Computed values

formula  space group  system  theory  result  experiment
Mg3Lu4Al  P4/mmm  (001)-plane biaxial strain: +2.4%  r2SCAN  unit-cell parameter a 3.734 angstrom; c-axis lattice parameter 14.35 angstrom; mass density 6.635 g/cm^3; nearest-neighbor distance averaged over all atoms 3.180 angstrom; shortest Mg–neighbor distance in the first coordination shell 3.214 angstrom; maximum distance from Mg to its first-shell neighbors 3.734 angstrom  -
Sn4SSe6Te  P3m1  +3% uniaxial strain parallel to [11-20]  r2SCAN+D3(BJ)  unit-cell parameter a 3.837 angstrom; c-axis lattice parameter 24.82 angstrom; mass density 5.707 g/cm^3; nearest-neighbor distance averaged over all atoms 2.696 angstrom; shortest S–neighbor distance in the first coordination shell 2.596 angstrom; maximum distance from S to its first-shell neighbors 2.662 angstrom  -
ThCr2Si2-type BaRh2As2  I4/mmm  -  r2SCAN  unit-cell parameter a 4.053 angstrom; c-axis lattice parameter 13.03 angstrom; mass density 7.646 g/cm^3; nearest-neighbor distance averaged over all atoms 2.644 angstrom  a = 4.053, c = 12.77 Å (tetragonal ThCr2Si2 type, single crystal X-ray diffraction)
BaAl2Ti2O8  P-3  -  r2SCAN  unit-cell parameter a 5.546 angstrom; c-axis lattice parameter 7.990 angstrom; mass density 3.238 g/cm^3; nearest-neighbor distance averaged over all atoms 1.832 angstrom  -
Nb3V2W3  Immm  -  r2SCAN  unit-cell parameter a 3.191 angstrom; lattice constant b 4.553 angstrom; c-axis lattice parameter 17.64 angstrom; mass density 12.08 g/cm^3; nearest-neighbor distance averaged over all atoms 2.659 angstrom  -
Zr2TiWSi4  Pm  -  r2SCAN  unit-cell parameter a 5.117 angstrom; lattice constant b 3.739 angstrom; c-axis lattice parameter 6.663 angstrom; mass density 6.863 g/cm^3; nearest-neighbor distance averaged over all atoms 2.525 angstrom; conventional unit-cell parameter β 92.08 °  -
FePSe4  C2/m  -  r2SCAN+rVV10  unit-cell parameter a 11.94 angstrom; lattice constant b 3.426 angstrom; c-axis lattice parameter 6.061 angstrom; mass density 5.469 g/cm^3; nearest-neighbor distance averaged over all atoms 2.396 angstrom; conventional unit-cell parameter β 99.63 °  -
rock-salt TiC  -  -  r2SCAN  unit-cell parameter a 4.333 angstrom; mass density 4.889 g/cm^3; nearest-neighbor distance averaged over all atoms 2.166 angstrom; smallest separation between any titanium atom and another atom 2.166 angstrom  a = 4.315 Å (NaCl type (B1)), density 4.9 g/cm³ (fibre)
Y2BiO2  I4/mmm  -  r2SCAN  unit-cell parameter a 3.869 angstrom; c-axis lattice parameter 13.49 angstrom; mass density 6.888 g/cm^3; nearest-neighbor distance averaged over all atoms 2.491 angstrom  a = 3.874, c = 13.262 Å (ThCr2Si2 type, polycrystal, post-oxidized with Y2O3, excess O incorporated, powder XRD Rietveld)
Ti3STe5  P3m1  +1% biaxial strain in the (0001) plane  r2SCAN+D3(BJ)  unit-cell parameter a 3.736 angstrom; c-axis lattice parameter 19.49 angstrom; mass density 5.734 g/cm^3; nearest-neighbor distance averaged over all atoms 2.693 angstrom; shortest Te–neighbor distance in the first coordination shell 2.755 angstrom; maximum distance from Te to its first-shell neighbors 2.815 angstrom  -
CaCuO2  Cmmm  -  r2SCAN  unit-cell parameter a 5.392 angstrom; lattice constant b 11.01 angstrom; c-axis lattice parameter 3.149 angstrom; mass density 4.819 g/cm^3; nearest-neighbor distance averaged over all atoms 2.059 angstrom; shortest Ca–neighbor distance in the first coordination shell 2.423 angstrom  -
Sc6AsN5  P31m  (0001)-plane biaxial strain: +1%  HSE06  unit-cell parameter a 6.401 angstrom; c-axis lattice parameter 5.352 angstrom; mass density 3.625 g/cm^3; nearest-neighbor distance averaged over all atoms 2.134 angstrom; shortest As–neighbor distance in the first coordination shell 2.568 angstrom; maximum distance from As to its first-shell neighbors 2.710 angstrom  -